Computed values

## CaPtO3 in P6_3mc
HLE17 results
remark: doubtful
electron band mass: 6.05 mₑ

## Sn4Se5 in I4/m, strained +4.5% in shear between [100] and [001]
DFT-PBEsol results
electronic density of states near the Fermi level (within about 0.2 eV): 0.496 states/eV per atom
strain energy: 1.715 meV atom⁻¹
shear stress τ: 0.466 GPa

## C18H8N4S2 in C2/m
r2SCAN+D3(BJ)-ATM results
V/N: 11 Å3/atom

## Ag3BrI2 in Imm2
PET-OMat-S (machine-learned potential) results
Hill shear modulus: 5.34 GPa
Young's modulus E in the Hill approximation: 15.02 GPa
νH: 0.405
longitudinal wave velocity of the polycrystalline aggregate: 2.531 km s⁻¹
polycrystalline shear wave velocity: 1.010 km s⁻¹
ΘD (elastic): 104.4 K

## PtZrSe3Te in Pm, ε = +1.5% along [001], all other strain components zero
DFT-HSE06 results
remark: doubtful
theoretical Eg: 0.3 eV

## Cd4ZnHgS6 in P1
SevenNet-0+D3(BJ) (machine-learned potential) results
V/N: 24 Å3/atom

## Fe5Pt6Pd in Cmmm, FM
GAM results
electronic density of states near the Fermi level (within about 0.4 eV): 0.760 states/eV per atom
spin polarization near the Fermi level: -54.53 %
highest spin magnetic moment among all atomic sites: 3.215 μB

## pyrite-type palladium diselenide, pressurized to 6 GPa
DFT-HSE06 results
theoretical Eg: 0.0 eV
measured: PdSe2 (layered pentagonal, Pbca) at ambient pressure: band gap = 0.49 eV (300 K, photoconductor spectral response)

## VCo2Pt in P4/mmm
DFT-r2SCAN results
remark: doubtful
C12: 144.4 GPa
C13: 133.9 GPa
C33: 267.5 GPa
C44: 169.5 GPa
highest spin magnetic moment among all atomic sites: 1.660 μB
νH: 0.226

## Mo4SeTe7 in P3m1
rev-vdW-DF2 results
E_f: -0.3 eV atom⁻¹

## La2InTe in R-3m, C2/m order
MACE-MPA-0 (machine-learned potential) results
ΔE relative to the R-3m configuration: 0.000 meV atom⁻¹

## Ba4O3 in R-3m
MACE-MPA-0 (machine-learned potential) results
V/N: 28 Å3/atom

## La2Ni3MnGe4 in P-4m2
PET-OMat-S (machine-learned potential) results
V/N: 18 Å3/atom

## ZrSeTe in P6_3mc
r2SCAN+D3(BJ) results
589 nm reflectivity: 36.49 %
real refractive index (589 nm): 2.240
imaginary refractive index (589 nm): 1.900
real refractive index (193 nm): 1.520
imaginary refractive index (193 nm): 1.673

## Sc2BiSbO8 in Cmmm
DFT-PBEsol results
bulk modulus K: 172 GPa

## VSn4S4Se6 in P3m1
rev-vdW-DF2 results
theoretical Eg: 0.0 eV